Computed values

* clinopyroxene CaZnGe2O6 [C2/c]: DFT-HSE06 volume 12.1 Å³ per atom; vs experiment: volume = 12.01 Å³/atom (298 K, diffraction)
* MgSc2S3 [P-3m1]: DFT-r2SCAN magnetic moment 0.00 μB per atom
* Na2MnCl4 [Pbam], (001) surface: DFT-r2SCAN surface energy 0.28 J/m²
* barium superoxide [P-1]: PBE0 volume 17.8 Å³ per atom